Simulation summary

## CdAl₂SeTe₃ [P1]
DFT (LDA) results
calculated bandgap: 1.7 eV

## Sr₂Ag₂AsPO₈ [Amm2], +2% uniaxial deformation along [010], cell otherwise fixed
DFT (PBEsol) results
remark: without LO-TO splitting
top zone-centre optical mode: 973 cm⁻¹

## YScTe [P4/nmm]
HSE12 results
remark: doubtful: the average over energy may be far from the value at the Fermi level itself, and can even change the other way
electronic density of states near the Fermi level (within about 0.2 eV): 0.631 states/eV per atom

## CsGaAsH [P3m1]
hybrid DFT (HSE06) results
calculated bandgap: 1.6 eV

## SiSeS [P2/m]
DFT (LDA) results
remark: doubtful: it includes the strain energy of another functional's geometry
enthalpy of formation: -0.5 eV/atom

## CsLuO₂ [P6₃/mmc]
MACE-MPA-0 (machine-learned potential) results
elastic tensor component C44: 31.31 GPa
νH: 0.265
longitudinal wave speed cL in a polycrystal: 4.447 km/s
shear sound speed (polycrystalline): 2.514 km/s
elastic Debye temperature θD: 318.1 K

## wurtzite MgTe [P63mc]
MS2 results
cell volume per atom: 34 Å³/atom
measured: volume 33.00 Å³/atom (diffraction)

## RbNaPtC₂ [P3m1]
hybrid DFT (HSE06) results
cell volume per atom: 24 Å³/atom

## Tl₄AsBi₃ [P4̄3m]
SevenNet-0 (machine-learned potential) results
bulk modulus: 36 GPa

## Ta₈Al [I4/mmm], (001) biaxial strain, ε = +0.5%
PET-OMAD-S (machine-learned potential) results
cell volume per atom: 18 Å³/atom

## ZrNbSe₄ [P2/m]
rVV10 results
electronic density of states near the Fermi level (within about 0.2 eV): 0.481 states/eV per atom
Hill shear modulus: 25.83 GPa
E_VRH: 63.71 GPa
νH: 0.233

## W₂SnS₃Se₃ [Cm]
r2SCAN50 results
calculated min. direct gap: 2.745 eV